DFT results

According to rigid-ion Morse (force field), tetragonal Ba₃ZrTi₂O₉ (space group P4/mmm, No. 123) has a volume of 13.5 Å3/atom.

According to DFT-r2SCAN, cubic Si₇C (space group P4̄3m, No. 215) has a volume of 17.3 Å3/atom.

According to DFT-PBE, hexagonal ZrFe₆Ge₆ (space group P6/mmm, No. 191) (moments aligned ferromagnetically) has a volume of 13.8 Å3/atom. Measurements on ZrFe6Ge6 (P6/mmm) find a volume of 13.59 Å³/atom (diffraction).

At the PET-OMAD-S (machine-learned potential) level, monoclinic InAl₅P₆ (space group Cm, No. 8) (uniaxially strained by -3% along [010]) shows a volume of 20.9 Å3/atom.